Calculated properties

formula  space group  experiment  method  mass density [g cm⁻³]  mean nearest-neighbour distance [Å]  lattice constant a [Å]  cell parameter along the b axis [Å]  c-axis length [Å]  average distance between Pt and its 4 nearest neighbours [Å]
niobium platinum germanide NbPtGe  Pnma  a = 6.447, b = 3.927, c = 7.502 Å (powder XRD, on the paper's own axes)  DFT-r2SCAN  12.46  2.525  6.521  3.908  7.546  2.494